Ni3Zn intermetallic (I4/mmm, tetragonal); r2SCAN meta-GGA; crystal density: 9.04 g/cm3; decomposition energy ΔE_d (compound minus competing phases): 20 meV per atom; electronic DOS g(E_F): 0.77 per eV per atom
Rb3K3Zn4Sn3Se13 (R3m); HSE06+D3; calculated smallest valence-to-conduction band separation at the same k-point: 2.40 eV; bandgap calculated with spin–orbit coupling (SOC): 2.26 eV; crystal density: 3.80 g/cm3; decomposition energy ΔE_d (compound minus competing phases): 79 meV per atom [experiment: Rb3K3Zn4Sn3Se13 (trigonal): band gap = 2.6 eV (single crystal), density = 3.435 g/cm³ (single crystal, calculated from X-ray cell)]
scandium nickel germanide ScNi2Ge (Fm-3m, cubic), (331)-oriented surface, ISPIN = 1; r2SCAN meta-GGA; surface energy γ: 1.45 J m⁻²
scandium hafnium oxide Sc2HfO5 (Cmcm, orthorhombic); HSE06 hybrid DFT; calculated bandgap: 6.58 eV
potassium sodium gallium phosphide K2NaGaP2 (Ibam, orthorhombic); HSE06 hybrid DFT; calculated smallest valence-to-conduction band separation at the same k-point: 2.26 eV; bandgap calculated with spin–orbit coupling (SOC): 2.25 eV
barium thallium antimonide BaTl2Sb (P4/mmm, tetragonal), (101)-oriented surface; r2SCAN+rVV10 (remark: perhaps lowered by a distortion); surface energy γ: 0.51 J m⁻²
zirconium tantalum carbide Zr5TaC6 (C2/m, monoclinic); r2SCAN meta-GGA; crystal density: 7.74 g/cm3; decomposition energy ΔE_d (compound minus competing phases): -6 meV per atom; atomisation energy per atom: 7.82 eV per atom; electronic DOS g(E_F): 0.17 per eV per atom
Ca48TiGe7O64 (Fm-3m, cubic); r2SCAN meta-GGA; volume per atom: 13.8 Å^3/atom
ScAlO3 perovskite (Pnma, orthorhombic); a search for hops corrected in HSE06 (with a learned potential, which alone relaxed some or all structures); HSE06 3D percolation barrier for interstitial H migration: 0.661 eV
L10 MnGa, (101)-oriented surface; r2SCAN meta-GGA (remark: on (101), next to Ga and Mn); N2 dissociation barrier starting from the gas-phase molecule at the r2SCAN level: 2.47 eV; r2SCAN dissociative adsorption energy of N2 (adjacent fragments): 0.32 eV; r2SCAN saddle-point energy for N2 dissociation: 2.465 eV
beta-BiFeO3 (Pnma, orthorhombic); r2SCAN+U+rVV10; volume per atom: 11.9 Å^3/atom [experiment: BiFeO3 (R3c): volume = 12.48 Å³/atom (diffraction)]
Na2ReO3 (P63/mcm), (10-12) surface; r2SCAN meta-GGA; E_vac − E_VBM: 4.30 eV
C6O3N6 (P2_1/c, monoclinic); r2SCAN+rVV10; net magnetization: 0.00 μB/atom
zinc-blende MgSe (F-43m); HSE06 with spin-orbit coupling where it matters, at 300 K; hole density-of-states effective mass (HSE06): 2.20 m₀
rhombohedral Bi2Se3 (R-3m, rhombohedral); r2SCAN+D4; bulk elastic modulus: 31 GPa [experiment: bulk modulus = 53 GPa (rhombohedral tetradymite, 300 K, high-pressure powder XRD)]
2H-CuCoO2; r2SCAN+U+rVV10; shear modulus: 78 GPa; Young's modulus: 209 GPa
Sr4Bi3 (I-43d), (110) surface; DFT (PBEsol); surface energy γ: 0.61 J m⁻²
lanthanum thulium scandium oxide La17TmSc6O36 (P1, triclinic), (01-1)-oriented surface; r2SCAN meta-GGA (remark: may be polar); surface energy γ: 1.14 J m⁻²
Sn8Te7S (R3m, rhombohedral); r2SCAN+rVV10; formation energy from the elements: -0.29 eV per atom
SrGeO3 (P-1, triclinic); HSE06 hybrid DFT; net magnetization: 0.00 μB/atom
Mg3Ag7In2 intermetallic (I4/mmm, tetragonal); r2SCAN meta-GGA; volume per atom: 18.3 Å^3/atom
CaAl2As2O7 (R32, rhombohedral); r2SCAN meta-GGA; crystal density: 3.41 g/cm3; decomposition energy ΔE_d (compound minus competing phases): 16 meV per atom; atomisation energy per atom: 5.39 eV per atom
strontium gallium oxide Sr3Ga2O6 (R-3m, rhombohedral), (10-11)-oriented surface; r2SCAN meta-GGA (remark: may be polar); surface energy γ: 1.18 J m⁻²
nickel chromium sulfide Ni2CrS4 (Imma, orthorhombic), (001)-oriented surface; RPBE; RPBE-calculated carbon adsorption energy ΔE_C*: 3.43 eV